{"formula": "CrBr3", "sg": "R-3", "case": "sheet, 1 layer", "xc": "SCAN", "highest spin magnetic moment among all atomic sites [μB]": 2.973}
{"formula": "ordered KCl0.6Br0.4", "sg": "C2/m, no. 12", "case": "S-for-Cl substitution (S_Cl) (site 2 of 2), doped with 11.1% sulfur", "xc": "DFT (PBE)", "remark": "doubtful", "highest spin magnetic moment among all atomic sites [μB]": 0.504}
{"formula": "CrAgTe2", "sg": "R3m, no. 160", "case": "(11-20)-oriented surface, 4.1 Å thick layer", "xc": "DFT (LDA)", "highest spin magnetic moment among all atomic sites [μB]": 3.431}
{"formula": "α-molybdenum trichloride", "case": "sheet, thickness 1 layer", "xc": "DFT (LDA)", "highest spin magnetic moment among all atomic sites [μB]": 0.613}
{"formula": "rutile manganese(II) fluoride", "case": "neutral H in an interstitial position (H_i), 24-atom host supercell", "xc": "DFT (r2SCAN)", "remark": "doubtful", "highest spin magnetic moment among all atomic sites [μB]": 4.214}
{"formula": "H2CdO2", "sg": "P-3m1", "case": "P substituting for O, under -1.6% of biaxial strain in the (0001) plane (on the ordered crystal's own axes), 1 in 12", "xc": "PBE+D3(BJ)", "remark": "doubtful", "highest spin magnetic moment among all atomic sites [μB]": 0.308}
{"formula": "ilmenite nickel(II) titanate", "experimental value": "ordered moment 2.2 μB (trigonal, for Ni, 4.2 K)", "xc": "DFT (PBEsol)", "highest spin magnetic moment among all atomic sites [μB]": 1.486}
{"formula": "Mo2MnMgN4", "sg": "P-3m1, no. 164", "case": "Cu-for-Mg substitution (Cu_Mg), on 1 of 4 sublattice sites", "xc": "hybrid DFT (HSE06)", "highest spin magnetic moment among all atomic sites [μB]": 3.738}
{"formula": "ordered Sc0.5In0.5N", "sg": "R-3m, no. 166", "case": "Ge-for-N substitution (Ge_N), on 1 of 14 sublattice sites", "xc": "SCAN", "highest spin magnetic moment among all atomic sites [μB]": 0.239}
{"formula": "MnZrSr2O6", "sg": "P4/mmm, no. 123", "xc": "DFT (r2SCAN)", "remark": "not the ground state", "highest spin magnetic moment among all atomic sites [μB]": 2.510}
{"formula": "CdMnSeTe", "sg": "R3m", "case": "(11-20) surface, 6.5 Å film", "xc": "DFT (PBE)", "remark": "not the ground state", "highest spin magnetic moment among all atomic sites [μB]": 4.801}
{"formula": "FeCdBr4", "sg": "C2/m, no. 12", "xc": "hybrid DFT (HSE06)", "highest spin magnetic moment among all atomic sites [μB]": 3.670}
{"formula": "FeKSe2", "sg": "C2/c, no. 15", "experimental value": "ordered moment 3 μB (powder, for Fe, neutron diffraction)", "xc": "DFT (PBE)", "highest spin magnetic moment among all atomic sites [μB]": 3.015}
{"formula": "Zr4VTa3C4N4", "sg": "P3m1, no. 156", "xc": "DFT (r2SCAN)", "remark": "doubtful", "highest spin magnetic moment among all atomic sites [μB]": 0.886}
{"formula": "VKH3", "sg": "Pm-3m, no. 221", "xc": "DFT (PBE)", "highest spin magnetic moment among all atomic sites [μB]": 2.581}
{"formula": "CrNaSe2", "sg": "R-3m, no. 166", "experimental value": "ordered moment 2.3 μB (for Cr, neutron diffraction)", "xc": "DFT (LDA)", "highest spin magnetic moment among all atomic sites [μB]": 2.808}
{"formula": "VTiP4O14", "sg": "P1, no. 1", "xc": "PBE+U", "highest spin magnetic moment among all atomic sites [μB]": 1.012}
{"formula": "NiCoB", "sg": "Fmmm, no. 69", "xc": "DFT (PBE)", "highest spin magnetic moment among all atomic sites [μB]": 0.656}
{"formula": "NiAl2O4", "sg": "Fddd", "xc": "DFT (PBE)", "highest spin magnetic moment among all atomic sites [μB]": 1.596}
{"formula": "CaPbMo2O8", "sg": "I-4", "case": "Cl substituting for O (site 1 of 2), 12.5% Cl", "xc": "DFT (r2SCAN)", "remark": "doubtful", "highest spin magnetic moment among all atomic sites [μB]": 0.407}
{"formula": "LaTbTe6", "sg": "Amm2, no. 38", "case": "sheet, thickness 1 layer", "xc": "DFT (r2SCAN)", "remark": "not the ground state", "highest spin magnetic moment among all atomic sites [μB]": 5.964}
{"formula": "SiO2 (silica)", "sg": "C2, no. 5", "case": "neutral Si vacancy (V_Si) (site 1 of 3), 24-atom host supercell", "xc": "DFT (PBEsol)", "remark": "doubtful", "highest spin magnetic moment among all atomic sites [μB]": 0.813}
{"formula": "Sn2CdMnCu4S8", "sg": "Amm2, no. 38", "xc": "r2SCAN+rVV10", "highest spin magnetic moment among all atomic sites [μB]": 4.161, "alloy formation enthalpy from the I-42m parent compounds Cu2MnSnS4 and Cu2CdSnS4 [meV per atom]": 1.560}
{"formula": "CsCoCl3 (cesium cobalt trichloride)", "sg": "P63/mmc, no. 194", "experimental value": "ordered moment 3.11 μB (for Co, extrapolated to 0 K, by neutron diffraction, on a single crystal)", "xc": "optB88-vdW", "highest spin magnetic moment among all atomic sites [μB]": 2.464}